Calculations on monoclinic Al2GaS3 in #12 with r²SCAN+D3(BJ) yield a V/N of 21.9 Å3/atom.
With DFT-r2SCAN, we obtain for LiBa4Bi3O12 in Im-3m a V/N of 15.4 Å3/atom.
Calculations on MnCo2Bi3S6 in C2/m with HISS (remark: doubtful) yield a V/N of 20.4 Å3/atom.
With DFT-HSE06, we obtain for monoclinic SSe3Sr4 in #13 a V/N of 30.0 Å3/atom.
Calculations on In2Al5GaSb2As6 in Fmm2 with mBEEF yield a V/N of 25.7 Å3/atom.
Calculations on tetragonal Ge2Ni2Zr in #139 with DFT-r2SCAN yield a V/N of 14.6 Å3/atom.
With r²SCAN+SOC, we obtain for tetragonal Sb2Sr2Te in #139 a V/N of 33.8 Å3/atom.
Calculations on Mg2Zr2Zn in I4/mmm with DFT-PBEsol yield a V/N of 20.1 Å3/atom.
With DFT-PBEsol, we obtain for AgCuAlGaSe4 in Pm a V/N of 22.8 Å3/atom.
With DFT-PBEsol, we obtain for tetragonal STe3Zn4 in #121 a V/N of 25.4 Å3/atom.
Calculations on monoclinic Cd5S5SeZn in #3 with DFT-r2SCAN yield a V/N of 24.8 Å3/atom.
Calculations on monoclinic MnSi3Sn3V2 in #5 with DFT-PBEsol yield a V/N of 15.5 Å3/atom.
Calculations on orthorhombic IrTi3 in #71 with DFT-PBEsol yield a V/N of 15.2 Å3/atom. Experimentally, IrTi3 (Pm-3n) has a volume of 15.71 Å³/atom (diffraction).
With PET-OMAD-S (machine-learned potential), we obtain for orthorhombic CdPb3Te4 in #65 a V/N of 31.8 Å3/atom.
Calculations on Ta3Nb4Mo in Im-3m with PET-OMat-S (machine-learned potential) yield a V/N of 17.9 Å3/atom.
With DFT-r2SCAN, we obtain for orthorhombic FeNb8 in #69 a V/N of 17.1 Å3/atom.